the (103) Ni₅B₃ surface (space group I4/mcm) (ISPIN = 1) was studied in r2SCAN meta-GGA, where its surface formation energy equals 2.29 J/m2.
the (010) ZnCa₅O₆ surface (space group C2/m) was studied in r2SCAN+rVV10, where its surface formation energy equals 0.90 J/m2.
The neutral point defect Vac_Fe in Fe₃MnZr₂ (space group R3̄m) (Fe-rich limit) was studied in r2SCAN meta-GGA, where its formation enthalpy equals 2.99 eV.
Within HSE06 hybrid DFT, Cu₃AsSeS₃ (space group Cm) is found to have a hole Fermi surface complexity factor (HSE06) of 1.7, a smallest principal hole effective mass (HSE06) of 0.50 m_0, a HSE06 hole effective mass along the heaviest direction of 1.55 m_0, a smallest HSE06-calculated vertical energy distance from the hole band to the next band near the VB edge of 0.03 eV, an assured p-type complexity factor at the HSE06 level of 1.7 and an assured HSE06 hole DOS effective mass of 1.02 m_0.
the (101̄2) Zr₅Sb₃O surface (space group P6₃/mcm) was studied in r2SCAN meta-GGA, where its surface formation energy equals 1.06 J/m2.
Within r2SCAN+rVV10, HgMg₂F₆ (space group P4₂/mnm) is found to have a heat of formation of -3.10 eV atom⁻¹.
AlTa₁₅ (space group Pm3̄m) was studied in r2SCAN meta-GGA, where its heat of formation equals -0.03 eV atom⁻¹.
Within r2SCAN meta-GGA, AuPd₂Fe (space group P4/mmm) is found to have a cell volume per atom of 15.1 A^3/atom.
Ga₃₅InN₃₆ (space group P3m1) was studied in r2SCANh, where its calculated electronic band gap E_g with SOC included equals 3.00 eV, its calculated density equals 6.20 g/cm3 and its energy above the convex hull of competing phases equals 6 meV per atom.
ScPdP (space group Pnma) was studied in r2SCAN meta-GGA, where its bulk elastic modulus equals 146 GPa.
C₂H₆P₂S₆ (space group P2₁/c) was studied in r2SCAN+rVV10, where its calculated density equals 1.88 g/cm3, its energy above the convex hull of competing phases equals 13 meV per atom and its cohesion energy equals 3.64 eV atom⁻¹.
Within DD-RSH-CAM, as a correction to r2SCAN, the (010) wurtzite-derived magnesium germanium nitride surface is found to have an IP (DD-RSH-CAM) of 6.91 eV and a depth of the DD-RSH-CAM conduction band minimum below the vacuum level of 2.05 eV.
Within r2SCAN meta-GGA, the (010) Sc₅Ge₄ surface (space group Pnma) is found to have a molecular CH₄ adsorption energy (DFT, r2SCAN) of -0.11 eV.
In experiments on NiTa2O6 (P42/mnm), the volume is 11.33 Å³/atom (diffraction). nickel tantalate (space group P4₂/mnm) was studied in r2SCAN meta-GGA, where its cell volume per atom equals 11.3 A^3/atom.
Ta₂HfN (space group P4/nmm) (temperature: 1600) was studied in PET-MAD, where its difference between the highest and lowest coefficients of linear thermal expansion along the lattice axes over 300–1600 K, from molecular dynamics with a universal machine-learning interatomic potential equals 6.4 ppm/°C.
Within HSE06, as a correction to r2SCAN, the (010) surface of CaYO2(O2) (space group Cm) (remark: a learned potential puts a cut that couldn't be used 0.30 J/m² lower) is found to have an E_vac − E_C (HSE06) of 3.94 eV and an ionization energy I from DFT-HSE06 of 6.07 eV.
Within r2SCAN meta-GGA, the point defect Cᵢ in Sc₄C₃ (space group I4̄3d) is found to have a ΔV_rel(C_i) of 10.5 Å3 and a change in total magnetic moment of the cell on adding one C atom of 1.98 Bohr magnetons.
Sn₃FeGe₈Te₁₂ (space group P1) was studied in r2SCAN+rVV10, where its total magnetic moment per atom equals 0.00 μB per atom.
Within r2SCAN meta-GGA, GaPrBa₂S₅ (space group Ima2) is found to have a calculated density of 4.64 g/cm3 and an energy above the convex hull of competing phases of 14 meV per atom.
chromium tantalate (space group Cmmm) was studied in HSE06 hybrid DFT, where its total magnetic moment per atom equals 0.00 μB per atom.
The (10-10) surface of Sc3CuAl3Ge2 (space group P-62m) was studied in r2SCAN meta-GGA, where its WF equals 3.35 eV.
Within r2SCAN+rVV10, LuNdO₃ (space group Pnma) is found to have a cell volume per atom of 14.1 A^3/atom.
AlNi₆La₁₂ (space group Im3̄) was studied in r2SCAN meta-GGA, where its modulus of rigidity (G) equals 13 GPa and its elastic modulus equals 35 GPa.
Within r2SCAN meta-GGA, Pd₁₁CoLa₂₈ (space group Cm) is found to have a calculated density of 6.95 g/cm3, an energy above the convex hull of competing phases of 3 meV per atom, a cohesion energy of 4.49 eV atom⁻¹ and a density of states at the Fermi level of 1.00 per eV per atom.
Within r2SCAN+rVV10, PdCd₂₄Hg₇Te₃₂ (space group Cmm2) is found to have a bulk elastic modulus of 43 GPa.
SrMg2V2O8 (space group I41cd) was studied in r2SCAN meta-GGA, where its bulk elastic modulus equals 91 GPa.
Within HSE06 hybrid DFT, Zn₂SiSe₄ (space group I4̄2m) is found to have a calculated band-gap energy of 3.12 eV.
Within r2SCAN meta-GGA, Rh₆CaGeSb₃ (space group P6̄m2) is found to have a total magnetic moment per atom of 0.00 μB per atom.
SrLi₂I₄ (space group C2/m) was studied in r2SCAN+rVV10, where its modulus of rigidity (G) equals 5 GPa and its elastic modulus equals 13 GPa.
Measurements on Na2Cr2O7 (P-1) find a volume of 14.51 Å³/atom (diffraction). Na2Cr2O7 (space group P-1) was studied in r2SCAN meta-GGA, where its cell volume per atom equals 14.2 A^3/atom.
ZrAl2Si (space group I4/mmm) was studied in r2SCAN meta-GGA, where its calculated density equals 4.32 g/cm3, its energy above the convex hull of competing phases equals 43 meV per atom, its cohesion energy equals 4.86 eV atom⁻¹ and its density of states at the Fermi level equals 0.41 per eV per atom.
In the lab, ZnAg2SiS4 (Pc) shows an optical gap of 3.28 eV, a band gap of 3.28 eV (monoclinic, direct) and a density of 4.366 g/cm³ (monoclinic, calculated from X-ray cell). wurtzite-kesterite ZnAg₂SiS₄ was studied in HSE06 hybrid DFT, where its calculated minimum vertical gap between the valence and conduction bands equals 3.05 eV, its calculated electronic band gap E_g with SOC included equals 2.92 eV, its calculated density equals 4.29 g/cm3 and its energy above the convex hull of competing phases equals -20 meV per atom.